DFT results

C7H6Cl4N2O2 (space group No. 9), under 8 GPa pressure | rVV10 (remark: doubtful: two programs disagree under rVV10) | hole eff. mass (directional harmonic avg.): 4.919 m₀
TiV2NiSi2 (space group No. 166), (0001) biaxial strain, ε = -4.5% | PET-OMat-S (machine-learned potential) | strain energy Es: 29.76 meV/atom | average in-plane stress (tensile positive): -6.566 GPa
anatase-type ZrO2 | LDA | atomic volume: 14.0 A^3/atom; vs measured: ZrO2 (P21/c): volume = 11.88 Å³/atom (diffraction)
Sr4As2ClBr (space group Imma) | HSE06 | E_f: -1.75 eV atom⁻¹
ordered NiAl0.5In0.5 (space group No. 51), sheared by +1.2% between the [010] and [100] axes | r²SCAN | DOS within ~0.4 eV of EF: 0.436 states/eV per atom | strain energy Es: 0.359 meV/atom | shear stress: 0.632 GPa
Ti3Rh2Cu2Al (space group Pmm2) | PBEsol | 589 nm reflectivity: 55.20 % | n(589 nm): 3.069 | extinction coefficient at 589 nm: 3.293 | n(193 nm): 1.300 | extinction coefficient at 193 nm: 2.038
CrHfCN (space group No. 160) | LDA (remark: not the ground state) | DOS within ~0.2 eV of EF: 0.750 states/eV per atom | Fermi velocity averaged over the Fermi surface: 2.411 10⁵ m/s | spin polarization near the Fermi level: 49.70 % | maximum atom-resolved spin moment: 1.748 μB
La3Pd2O7 (space group No. 139) | r²SCAN | DOS within ~0.4 eV of EF: 0.174 states/eV per atom
Li3SbS4 (space group I4/mmm), at 1.5 GPa | HSE06 | theoretical energy gap: 0.00 eV
Hf2VSi2 (space group No. 127) | PBEsol | atomic volume: 16.1 A^3/atom
AgAlSe2 (space group No. 72) | v2-sregTM | hole eff. mass (directional harmonic avg.): 1.139 m₀
MnFe2Ni (space group No. 123) | PBEsol (remark: doubtful) | theoretical energy gap: 0.00 eV
SeO3 (space group No. 167) | PBEsol | Hill-averaged shear modulus GH: 124.0 GPa | Young's modulus (Voigt–Reuss–Hill average): 279.0 GPa | elastic stiffness constant C11: 245.1 GPa | elastic stiffness constant C12: -0.29 GPa | elastic stiffness constant C13: 89.18 GPa | elastic stiffness constant C33: 320.7 GPa
IrCu3 (space group No. 12), under biaxial strain of +2% in the (001) plane, other dimensions fixed | r²SCAN (remark: doubtful) | strain energy Es: 12.73 meV/atom
skippenite (Bi2Se2Te) (space group R-3m) | HSE06+D3 | me*: 0.15 m₀
TaCr2InB4 (space group Pmmm) | PET-OMat-S (machine-learned potential) | B0: 174 GPa
InGaNAs (space group No. 6) | r²SCAN | DOS within ~0.4 eV of EF: 0.113 states/eV per atom
In4Al3P4As3 (space group No. 160), under 1.5 GPa pressure | r²SCAN | relative volume variation: -1.998 %
Sc4Ag2LiAl (space group No. 166) | PBEsol | B0: 73 GPa
V2MoSe6 (space group P1), P1 order | HSE06+D3(BJ) | DOS within ~0.4 eV of EF: 0.209 states/eV per atom
hexagonal ZrO | TPSS | atomic volume: 12.9 A^3/atom; vs measured: ZrO (Fm-3m): volume = 12.33 Å³/atom (diffraction)
PdSn3P4 (space group Pc) | SevenNet-l3i5 (machine-learned potential) | B0: 47 GPa
TiS2 (space group No. 137) | rVV10 | Hill-averaged shear modulus GH: 11.83 GPa | Young's modulus (Voigt–Reuss–Hill average): 30.64 GPa | elastic stiffness constant C11: 68.03 GPa | elastic stiffness constant C12: 10.33 GPa | elastic stiffness constant C13: 13.51 GPa
Tl2PdHg2Cl8 (space group No. 12) | r²SCAN+rVV10 | a: 11.29 Å | b: 6.632 Å | c-axis lattice parameter: 9.571 Å | crystal density: 5.874 g cm⁻³ | average nearest-neighbor distance: 2.464 Å | β angle of the conventional unit cell: 108.7 degrees; vs measured: a = 11.358 Å (on the paper's own axes)
V2Cr3 (space group No. 139), (001) biaxial strain, ε = -1% | r²SCAN | a: 2.846 Å | c-axis lattice parameter: 14.54 Å | crystal density: 7.271 g cm⁻³ | average nearest-neighbor distance: 2.455 Å | shortest V nearest-neighbour distance: 2.479 Å | maximum first-shell V–neighbour separation r_max: 2.894 Å
Li2HCl (space group R-3m), +1% biaxial strain in the (0001) plane | PET-OMat-S (machine-learned potential) | atomic volume: 13.4 A^3/atom
VCoGe (space group No. 186) | r²SCAN (remark: without LO-TO splitting) | highest-frequency Γ mode without LO–TO splitting: 331 cm⁻¹
Ag5Cu3 (space group No. 10) | PET-OMAD-S (machine-learned potential) | lowest ω_opt(Γ) (< 0 if imaginary): 57.17 cm⁻¹
ordered Ge0.5Si0.5O2 (space group No. 113), (100) biaxial strain, ε = +1.6% | PBEsol (remark: without LO-TO splitting) | highest-frequency Γ mode without LO–TO splitting: 854 cm⁻¹
Ba2SrFeSe6 (space group No. 87) | HSE06 | magnetic moment: 0.40 μ_B/atom
TiNi2Pt (space group P4/mmm), +1.5% biaxial strain in the (001) plane | optB88-vdW | Fermi velocity averaged over the Fermi surface: 1.891 10⁵ m/s
Mg4SnSiO8 (space group P3m1) | PBEsol | atomic volume: 11.3 A^3/atom